Calculated properties

stannite-type Cu$_2$MnSnSe$_4$, ε$_{biax}$ = +1% in the (001) plane by PBEsol → average volume per atom 23.0 A^3/atom
Mg$_2$Cd$_4$SeTe$_5$ (P3m1) by PET-OMat-S (machine-learned potential) → lowest zone-center optical phonon frequency (negative if imaginary) 18.06 cm^-1, lattice thermal conductivity at 300 K, averaged over x, y and z 3.761 W m-1 K-1, lattice thermal conductivity κ$_⊥$ (normal to c) at 300 K 3.985 W m-1 K-1, κ$_{ph}$ ∥ c at 300 K 3.314 W m-1 K-1, isotopically pure lattice thermal conductivity κ$_{pure}$ at 300 K, averaged over x, y and z 3.825 W m-1 K-1
BaHfSb2 (R-3m), on the lattice of BaHfAs2 by PBEsol → lowest zone-center optical phonon frequency (negative if imaginary) 115.8 cm^-1
SrCaBiSbO6 (R3) by DD-RSH-CAM → computed E$_{gap}$ 4.47 eV
K$_3$NbSeTe$_3$ (R3m) by r2SCAN → static dielectric constant κ 9.0
CaMgPd2Ga2 (P-3m1) by MS2 → average volume per atom 18.9 A^3/atom
SiC (Pmm2) by GW (G₀W₀@r2SCAN) → computed E$_{gap}$ 1.41 eV; vs experiment: SiC (phase not stated): band gap 2.3 eV (298 K, one of two polymorphs)
Y$_6$WO$_{12}$ (R$\bar{3}$), ε$_{biax}$ = -3% in the (11$\bar{2}$0) plane by r2SCAN → unit cell dimension c 9.045 Å, D$_{calc}$ 6.082 g cm⁻³, average nearest-neighbor distance 2.082 Å, minimum distance from O to its nearest neighbors 1.905 Å, d$_{max}$ from O to its first coordination shell 2.274 Å, out-of-plane strain normal to (11$\bar{2}$0) 2.862 %; vs experiment: unstrained Y6WO12 (Fm-3m): density 6000 kg/m³; unstrained Y6WO12 (R-3): a = 9.751, c = 9.332 Å (diffraction)